DFT results

We ran r2SCAN on orthorhombic barium orthosilicate and found that its calculated band gap is 5.40 eV. We ran HSE06 on cubic Rb$_{2}$HfTeO$_{6}$ (Fm$\bar{3}$m, cubic) and found that its calculated band gap is 3.98 eV. When BaAu2Te2 (P-3m1) is calculated with HSE06, the calculated band gap is 0.00 eV. We ran r2SCAN+rVV10 on Cs2TiO3 (Cmcm) and found that its calculated band gap is 3.95 eV. We ran HSE06 on orthorhombic PbInBr$_{3}$ (Cmcm, orthorhombic) and found that its calculated band gap is 2.60 eV. When GaAl3O6 (alloy, R-3c) is measured, the band gap is 7.88 eV (film, XPS energy-loss onset). When GaAl3O6 (Pna21) is calculated with HSE06, the calculated band gap is 5.88 eV. When zinc-blende beryllium polonide is calculated with r2SCAN+rVV10, the calculated band gap is 1.88 eV. Measurements on ZnO2 (Pa-3) find a band gap of 4.5 eV (nanostructure, optical measurement). We ran HSE06 on pyrite-type zinc peroxide and found that its calculated band gap is 4.50 eV. We ran GW (G0W0@r2SCAN) on orthorhombic Cd$_{2}$PdF$_{6}$ (Cmce, orthorhombic) (start: r²SCAN) and found that its calculated band gap is 4.28 eV. When monoclinic Sr$_{3}$Sn$_{4}$Se$_{7}$ (C2, monoclinic) is calculated with HSE06, the calculated band gap is 1.15 eV. When Na8O3(O2) (Cmmm) is calculated with r2SCAN, the calculated band gap is 2.46 eV. When trigonal Cs$_{2}$LiScBr$_{6}$ (P$\bar{3}$m1, trigonal) is calculated with HSE06, the calculated band gap is 4.45 eV.